Simulation summary

* SrAu2AgAl2 in P-3m1, no. 164, (10-10) surface plane, 11.5 Å thin film: HSE06 calculated energy band gap 0.00 eV
* Ga5Al3P5As3 in Pm, neutral As-on-Al antisite (site 2 of 3), 32-atom cell: r2SCAN mean outward NN displacement Δr around the defect 0.094 angstrom, largest displacement of a host atom 0.127 angstrom
* ordered W0.75Mo0.25O2 in Cm, no. 8: r2SCAN+rVV10 mean density of states in a window of roughly ±0.4 eV centred on E_F 0.184 states/eV per atom
* VRuCoPt in Pmmm, no. 47, neutral vacancy on the Pt sublattice (v_Pt), simulation box of 32 atoms: HSEsol mean density of states in a window of roughly ±0.4 eV centred on E_F 0.442 states/eV per atom
* Ti4InN2S in P-6m2, neutral Ti vacancy (site 2 of 2), 32-atom cell, from the pure elements: HSE06 (remark: doubtful: it includes the strain energy of another functional's geometry) E_f 2.83 eV
* chalcopyrite CuGaS2, Sb at the S position (SbS), 1/16 substitution: PBEsol (remark: doubtful) cell spin magnetic moment 0.102 μB, highest spin moment of any atom 0.018 μB
* BaW2O6 in C2/m, no. 12, K at the Ba position (KBa), 1/4 substitution: r2SCAN+rVV10+SOC (remark: doubtful: it includes the strain energy of another functional's geometry) substitution energy E_sub 3.34 eV
* Al2SiS in I-42d, Ni substituting for Al, 1 in 32: PBEsol cell spin magnetic moment 0.988 μB, highest spin moment of any atom 0.449 μB
* CdGa2O4 in P-42m, no. 111, Zn at the Ga position (ZnGa), 1/8 substitution: HSE06 calculated widest gap in the density of states around E_F 2.296 eV, calculated ε(lowest unoccupied) − ε(highest occupied) 0.336 eV, cell spin magnetic moment 1 μB, highest spin moment of any atom 0.201 μB; vs observed: undoped CdGa2O4 (Fd-3m): band gap 3.5 eV (powder, diffuse reflectance)
* Ca3Pt2In3 in P-62m, no. 189, (10-10) surface plane, 12.7 Å thin film: r2SCAN+SOC E_surf 0.92 J/m^2
* Fe2Co3 in R-3m, no. 166, (0001) surface plane, 12.1 Å thin film: PBEsol average nearest-neighbor distance 2.349 angstrom, film thickness t from the outermost nuclear positions 10.99 angstrom, shortest interatomic distance d_min 2.264 angstrom
* Mg3CdZn2S6 in Cm, no. 8, Na at the Mg position (NaMg) (site 1 of 3), 1/9 substitution: r2SCAN a-axis length 13.24 angstrom, cell parameter along the b axis 3.941 angstrom, c lattice constant 11.34 angstrom, doped-site bond distance d_avg, averaged over the 4 nearest neighbours 2.632 angstrom, volumetric strain based on volume per atom 1.105 %